Simulation summary

| Formula | Symmetry | Case | Method | Remark | Result | experiment |
|---|---|---|---|---|---|---|
| NiO (nickel monoxide) | R-3m | - | PBEsol | - | volume 8.7 Å³ per atom | NiO (Fm-3m): volume = 9.12 Å³/atom (diffraction) |
| YScInN3 (yttrium scandium indium nitride) | Imm2 | - | HSE03 | - | theoretical smallest direct gap 2.481 eV | - |
| K3CO3F | R-3c | +2% biaxial strain in the (10-10) plane | HSE06@PBE | - | theoretical smallest direct gap 5.520 eV | - |
| ScAlO3 (scandium orthoaluminate) | R3c | - | r2SCAN | - | elastic Debye temperature 803.9 K | - |
| Co-Pd compound Co3Pd | R-3m | -1% biaxial strain in the (0001) plane | PBEsol | - | density of states within about 0.2 eV of the Fermi level 1.102 states/eV per atom; mean Fermi velocity 3.051 10⁵ m/s; spin polarisation near the Fermi level -70.02 %; largest spin moment on one atom 1.726 μB; energy relative to the unstrained cell 3.570 meV/atom; mean in-plane stress, positive in tension -5.045 GPa | - |
| Ba-In compound BaIn2 | P4/nmm | -4.5% uniaxial strain along [110] | r2SCAN | - | lowest optical phonon at the zone centre (negative if imaginary) 48.61 cm⁻¹ | - |
| PtAgCuAl | Pmmm | - | r2SCAN | - | volume 14.4 Å³ per atom | - |
| Nb2CN | P4/nmm | - | r2SCAN | doubtful | density of states within about 0.4 eV of the Fermi level 0.443 states/eV per atom | - |